DFT results

hcp silver, Na_Ag, sublattice concentration 1/36
functional: r2SCAN+SOC
average DOS within approximately ±0.4 eV of the Fermi level: 0.264 states/eV per atom

L10 iron platinum
functional: r2SCAN meta-GGA
average DOS within approximately ±0.4 eV of the Fermi level: 0.615 states/eV per atom
spin polarization near the Fermi level: -55.83 %
largest on-site spin moment: 3.294 Bohr magnetons
lab value: ordered moment 2.8 μB (for Fe, by neutron diffraction, on a bulk sample)

Nb2CSSe, Vac_Nb^0 (6-fold site) in a sheet, 35-site supercell
functional: r2SCAN meta-GGA
average DOS within approximately ±0.4 eV of the Fermi level: 0.284 states/eV per atom

ZrTiMoPd (F-43m), Vac_Mo^0, 32-site supercell
functional: TM
average DOS within approximately ±0.4 eV of the Fermi level: 0.713 states/eV per atom

ScPtGe (Pnma)
functional: r2SCAN-L
average DOS within approximately ±0.4 eV of the Fermi level: 0.404 states/eV per atom

Pd12Ag3Ge (P4/mmm), Ge_Ag^0 (site 2 of 2), 32-site supercell
functional: rev-vdW-DF2
average DOS within approximately ±0.4 eV of the Fermi level: 0.815 states/eV per atom

ScSnO2 (R-3m)
functional: r2SCAN+SOC
average DOS within approximately ±0.4 eV of the Fermi level: 0.120 states/eV per atom

SrCu2O3 (Cmmm)
functional: r2SCAN+rVV10
average DOS within approximately ±0.4 eV of the Fermi level: 0.299 states/eV per atom

LaFeRuGe2 (I-4m2)
functional: SOGGA
average DOS within approximately ±0.4 eV of the Fermi level: 0.795 states/eV per atom

Zr6Al2P (P31m)
functional: HSE06 hybrid DFT
average DOS within approximately ±0.4 eV of the Fermi level: 0.679 states/eV per atom

ZrAu2Ga (Fm-3m), Cu_Au, sublattice concentration 1/16
functional: TM
average DOS within approximately ±0.4 eV of the Fermi level: 0.353 states/eV per atom

K2WCl4Br2 (I4/m)
functional: SG4
remark: doubtful: the cells may be in different spin or electronic states, so their differences needn't come from the stated change
average DOS within approximately ±0.4 eV of the Fermi level: 0.810 states/eV per atom

LaFe3Ge2 (P63/mmc), neutral N interstitial, 36-atom cell
functional: HSE12
average DOS within approximately ±0.4 eV of the Fermi level: 0.333 states/eV per atom
spin polarization near the Fermi level: -16.42 %
largest on-site spin moment: 3.163 Bohr magnetons

Al5Si (P31m), Ga_Si, sublattice concentration 1/12
functional: r2SCAN meta-GGA
average DOS within approximately ±0.4 eV of the Fermi level: 0.402 states/eV per atom

Zr4Ga2Se3S5 (Cm)
functional: MS1
average DOS within approximately ±0.4 eV of the Fermi level: 0.315 states/eV per atom

W2SnTeS3Se2, ultrathin sheet
functional: r2SCAN meta-GGA
remark: doubtful
average DOS within approximately ±0.4 eV of the Fermi level: 0.245 states/eV per atom
mixing energy relative to isostructural W2SnS4Se2 and W2SnTe4Se2 sheets: -9.861 meV per atom